DFT results

* Ga3Al2P2Sb3 (R3m), -0.5% biaxial strain in the (0001) plane: PET-OMAD-S (machine-learned potential) volume 24.8 Å³ per atom
* 1T-HfSe2 (P-3m1): PBE0 calculated band gap 1.99 eV; vs measured: band gap 1.13 eV (n-type)
* monoclinic NbSeS4 (C2/c): r2SCAN+D3(BJ) formation energy -0.52 eV per atom
* tetragonal MnBeZn2O4 (I-42m), -1.6% uniaxial strain along [110]: r²SCAN volume 10.5 Å³ per atom
* KO8 (F222): LDA volume 13.5 Å³ per atom
* VMoSiGe (Pmm2): r²SCAN volume 14.6 Å³ per atom
* TaW6 (R-3m): EAM (force field) volume 16.1 Å³ per atom
* orthorhombic titanium disulphide (Pbcn): GFN1-xTB (tight binding) volume 17.6 Å³ per atom; vs measured: TiS2 (C2/m): volume 39.12 Å³/atom (diffraction)
* trigonal RbLiCdF6 (P312): WC volume 17.3 Å³ per atom
* monoclinic SrAsPN4 (Cc): PBEsol static dielectric constant 11.4
* Ga2CO (P-4m2): PBEsol electron effective mass 0.16 electron masses
* Ag2Zn2AlInSe6 (P1): PET-MAD-S 1.6 (machine-learned potential) volume 25.0 Å³ per atom